formula  space group  case  expt.  functional  mean atomic volume [Å^3/atom]
C54 TiGe2  -  +1.5% uniaxial strain parallel to [010]  unstrained TiGe2 (Fddd): volume = 15.97 Å³/atom (diffraction)  GGA-PBEsol  15.7
scandium tantalum oxide ScTaO4  Cmc21  -  -  MACE-MPA-0 (machine-learned potential)  13.0
niobium molybdenum sulfide NbMoS4  P-6m2  -  -  r2SCAN+D3(BJ)-ATM  18.9
ordered TiPtGe0.5Si0.5  Pmn21  -  -  MACE-MPA-0 (machine-learned potential)  15.4